Compound & Space group & System & experiment & Theory & Remark & Result \\
\hline
orthorhombic Na$_{2}$FeO$_{4}$ & Cmcm, No. 63 & spins alternating (001) planes & - & HSE06 & - & computed smallest direct gap 3.212 eV; largest spin moment on one atom 1.515 μB \\
hawleyite (CdS) & - & +1.5% uniaxial strain along [001] & unstrained CdS (cubic, F-43m): band gap 2.5 eV (298 K) & r²SCAN & - & computed smallest direct gap 1.504 eV \\
monoclinic W$_{2}$Mo$_{2}$Se$_{7}$Te & Pm, No. 6 & - & - & r2SCAN+rVV10 & - & computed smallest direct gap 1.031 eV \\
Al3GaO6 & R3 & +2% biaxial strain in the (0001) plane & Al3GaO6 (alloy, R-3c): band gap 7.88 eV (film, XPS energy-loss onset) & HSE06@PBE & - & computed smallest direct gap 6.124 eV \\
YGa2AlN4 & P2/m & - & - & GW (G₀W₀@PBEsol) & - & computed smallest direct gap 2.258 eV \\
Ga2PSb & P-4m2 & on the lattice of In2PSb & - & PBE0 & doubtful: the run may have ended in a false, metastable or unconverged electronic or spin state & computed smallest direct gap 0.559 eV \\
orthorhombic Hf$_{3}$GeO$_{8}$ & Pmmm, No. 47 & - & - & HSE06@PBE & - & computed smallest direct gap 3.370 eV \\
cubic Cs$_{2}$S & Fm$\bar{3}$m, No. 225 & - & - & LDA & - & computed smallest direct gap 2.450 eV \\
γ-GeTe & - & - & - & HSE06 & - & computed smallest direct gap 0.667 eV \\
GeSi7C8 & P3m1 & - & - & PBEsol & - & computed smallest direct gap 3.225 eV \\
monoclinic SnSSe & Cc, No. 9 & +1.6% uniaxial strain along [010], other dimensions held & - & PBEsol & - & computed smallest direct gap 1.306 eV \\
TiS3 & P21/m & - & optical gap 1.0 eV (rounded literature value) & HSE06 & - & computed smallest direct gap 1.169 eV \\
YCu2InO4 & C2/m & - & - & PBE & - & computed smallest direct gap 1.280 eV \\
orthorhombic HfSnO$_{4}$ & Cmmm, No. 65 & -1.5% uniaxial strain along [010] & - & SCAN & - & computed smallest direct gap 3.030 eV \\
orthorhombic CdZn$_{2}$S$_{3}$ & Imm2, No. 44 & -0.5% biaxial strain in the (100) plane & - & HSE06@PBE & - & computed smallest direct gap 2.615 eV \\
hexagonal K$_{5}$AgSe$_{3}$ & P$\bar{6}$2m, No. 189 & - & - & PBE+D3(BJ) & - & computed smallest direct gap 1.195 eV \\